{"compound": "BaSr2Ca6", "space_group": "P42/mnm", "method": "r²SCAN", "V/N [Å^3/atom]": 48.4}
{"compound": "tetragonal CoInSn₂Te", "space_group": "P4/mmm", "method": "r2SCAN+rVV10", "V/N [Å^3/atom]": 24.2}
{"compound": "orthorhombic KScP₂S₆", "space_group": "Fdd2", "method": "r2SCAN+rVV10", "V/N [Å^3/atom]": 27.3}
{"compound": "monoclinic Dy₄O₄(BO₃)Cl", "space_group": "P2₁/c", "method": "r²SCAN", "V/N [Å^3/atom]": 13.9}
{"compound": "orthorhombic La₂Zn₅Sn", "space_group": "Cmcm", "method": "r²SCAN", "V/N [Å^3/atom]": 21.6, "experimental value": "volume 21.76 Å³/atom (200 K, diffraction)"}
{"compound": "cubic TaPtAl", "space_group": "F-43m", "method": "r²SCAN", "V/N [Å^3/atom]": 18.3}
{"compound": "orthorhombic KHg₂Cl₅", "space_group": "Cmcm", "method": "r2SCAN+rVV10", "V/N [Å^3/atom]": 31.0}
{"compound": "monoclinic PtSeO₃", "space_group": "C2/m", "method": "r2SCAN+rVV10", "V/N [Å^3/atom]": 14.6}
{"compound": "monoclinic CsMn₃O₆", "space_group": "C2/m", "method": "r2SCAN+U", "V/N [Å^3/atom]": 15.5}
{"compound": "tetragonal NiRu₂Pt₂", "space_group": "I4/mmm", "method": "r²SCAN", "V/N [Å^3/atom]": 13.7}
{"compound": "orthorhombic Y₂Ru₂Sn", "space_group": "Immm", "method": "r²SCAN", "V/N [Å^3/atom]": 21.5}
{"compound": "CsNa2Fe3(P2O7)2Cl", "space_group": "C2/c", "method": "r2SCAN+U", "V/N [Å^3/atom]": 13.2, "experimental value": "volume 13.21 Å³/atom (273 K, diffraction)"}
{"compound": "hexagonal Sr₅Sb₃", "space_group": "P6₃/mcm", "method": "r2SCAN+rVV10", "V/N [Å^3/atom]": 36.2, "experimental value": "Sr5Sb3 (Pnma): volume 36.32 Å³/atom (130 K, diffraction)"}
{"compound": "YNiGa3", "space_group": "I-4m2", "method": "r²SCAN", "V/N [Å^3/atom]": 17.1}
{"compound": "orthorhombic YAuSnSe₃", "space_group": "Pnma", "method": "r2SCAN+rVV10", "V/N [Å^3/atom]": 26.3}
{"compound": "SrIr4Ge6", "space_group": "I-42m", "method": "r²SCAN", "V/N [Å^3/atom]": 18.1}
{"compound": "B2 YRh", "space_group": "Pm-3m", "method": "r²SCAN", "V/N [Å^3/atom]": 19.9, "experimental value": "volume 19.77 Å³/atom (diffraction)"}
{"compound": "monoclinic CsAgPSe₃", "space_group": "P2₁/c", "method": "r2SCAN+rVV10", "V/N [Å^3/atom]": 29.4}
{"compound": "triclinic Re₂O₄Cl₅", "space_group": "P1", "method": "r2SCAN+rVV10", "V/N [Å^3/atom]": 21.6, "experimental value": "volume 22.82 Å³/atom (diffraction)"}
{"compound": "monoclinic Ca₂SbO₂Se₂", "space_group": "C2/m", "method": "r²SCAN", "V/N [Å^3/atom]": 20.1}
{"compound": "BaCu4Ge2", "space_group": "Cmmm", "method": "r²SCAN", "V/N [Å^3/atom]": 18.5}
{"compound": "trigonal CsTlCaCl₆", "space_group": "P312", "method": "r2SCAN+rVV10", "V/N [Å^3/atom]": 35.0}
{"compound": "orthorhombic CuAlSnSe₄", "space_group": "Imma", "method": "r²SCAN", "V/N [Å^3/atom]": 22.3}
{"compound": "Sc3Mn4Ge4", "space_group": "Immm", "method": "r²SCAN", "V/N [Å^3/atom]": 17.1}
{"compound": "monoclinic Pb₂TcF₈", "space_group": "C2/m", "method": "r²SCAN", "V/N [Å^3/atom]": 16.4}
{"compound": "orthorhombic Sn₃Bi", "space_group": "Immm", "method": "r2SCAN+rVV10", "V/N [Å^3/atom]": 28.6}
{"compound": "rhombohedral FeNi₂Cu", "space_group": "R-3m", "method": "r²SCAN", "V/N [Å^3/atom]": 11.1}
{"compound": "tetragonal Sc₂CoPtC", "space_group": "P4/mmm", "method": "r²SCAN", "V/N [Å^3/atom]": 14.8}
{"compound": "tetragonal ScPd₅S", "space_group": "P4/mmm", "method": "r²SCAN", "V/N [Å^3/atom]": 15.7}
{"compound": "tetragonal W₁₀GeSi₅", "space_group": "I422", "method": "r²SCAN", "V/N [Å^3/atom]": 14.4}
{"compound": "tetragonal La₉Sb₅O₅", "space_group": "P4/n", "method": "r2SCAN+rVV10", "V/N [Å^3/atom]": 26.8, "experimental value": "volume 26.66 Å³/atom (diffraction)"}
{"compound": "tetragonal Pt₂CuAl", "space_group": "P4/mmm", "method": "r²SCAN", "V/N [Å^3/atom]": 13.8}